DFT results

Experimentally, NaTaO3 (perovskite, Pnma) has a band gap of 4.0 eV (powder, diffuse reflectance). At the DFT-PBE level, tetragonal perovskite sodium tantalate shows a calculated bandgap of 2.3 eV.

Measurements on unstrained HfO2 (monoclinic, P21/c) find a band gap of 5.7 eV. At the optB88-vdW level, tetragonal hafnium oxide (+3% (001) biaxial strain, out-of-plane dimension fixed) shows a calculated bandgap of 4.3 eV.

Experiment gives PbSe (Fm-3m) a band gap of 0.27 eV (approximate). According to DFT (LDA), rock-salt PbSe [Fm-3m] (remark: doubtful: the gap is so narrow that the bands may be crossed or inverted) has a calculated bandgap of 0.1 eV.

According to DFT-r2SCAN, Mg2Pb [P-3m1] has a calculated bandgap of 0.0 eV.

According to PBE0, Cu2ZnSnS3Se [#1] (uniaxially strained by +3.6% along [010], zero transverse strain) has a calculated bandgap of 1.8 eV.

According to PW91, HfSnO4 [#65] has a calculated bandgap of 2.4 eV.

In experiments on unstrained CaFeOS (polar hexagonal layered, CaZnOS type, P63mc), the band gap is 1.43 eV (powder, diffuse reflectance UV-visible spectroscopy). At the DFT-PBE level, CaFeOS [#36] (-1.5% (001) biaxial strain, out-of-plane dimension fixed) shows a calculated bandgap of 0.0 eV.

At the DFT-PBEsol level, AlBP2 [P3m1] (on the lattice of GaBP2) shows a calculated bandgap of 0.4 eV.

At the DFT (LDA) level, ZrHfO4 [#166] shows a calculated bandgap of 3.4 eV.

According to DFT-HSE06, Na4AlVO6 [#22] has a calculated bandgap of 2.9 eV.

At the WC level, tetragonal TaRu (ε_[100] = +2.4%, uniaxial) shows a calculated bandgap of 0.0 eV.

According to DFT (LDA), HfZr2TiN4 [Cm] has a calculated bandgap of 0.0 eV.

At the DFT-PBEsol level, chromium nitride [#186] (at the lattice parameters of MoN) (remark: doubtful) shows a calculated bandgap of 0.0 eV.

According to HSE06@PBE, In3AlAs4 [#8] has a calculated bandgap of 0.8 eV.

In the lab, SrTiO3 (Pm-3m) at ambient pressure shows a band gap of 3.2 eV (298 K). At the PW91 level, cubic strontium titanate (at 3 GPa) shows a calculated bandgap of 1.9 eV.

Measurements on unstrained BaTiO3 (Pm-3m) find a band gap of 3.41 eV (thermal gap from high-temperature equilibrium conductivity (above 600 C), conductivity minimum vs PO2). According to r2SCANh, cubic BaTiO3 [Pm-3m] (+2% biaxial strain in the (111) plane) has a calculated bandgap of 2.7 eV.

At the AM05 level, ZrSi5N8 [#6] (at the lattice parameters of GeSi5N8) shows a calculated bandgap of 2.8 eV.

According to BLYP, Ba8Sb4OH2 [#139] has a calculated bandgap of 0.6 eV.

At the HSE06@PBE level, Cd4S3Se [P3m1] shows a calculated bandgap of 1.6 eV.

According to DFT-PBEsol, In2AlAs3 [#119] (ε_[110] = -3%, uniaxial) has a calculated bandgap of 0.2 eV.

When KTa0.5Nb0.5O3 (alloy) is measured, the band gap is 3.6 eV. At the DFT (LDA) level, K2TaNbO6 [#38] shows a calculated bandgap of 1.8 eV.

According to PBE0@PBE, K4HF3 [P4/mmm] has a calculated bandgap of 5.7 eV.

At the HSEsol level, CsRbCu2Hf2N4 [#121] ((001) plane strained biaxially by +0.5%) shows a calculated bandgap of 1.2 eV.

According to HSE06@PBE, Cd2Zn2SeSTe2 [#156] has a calculated bandgap of 1.5 eV.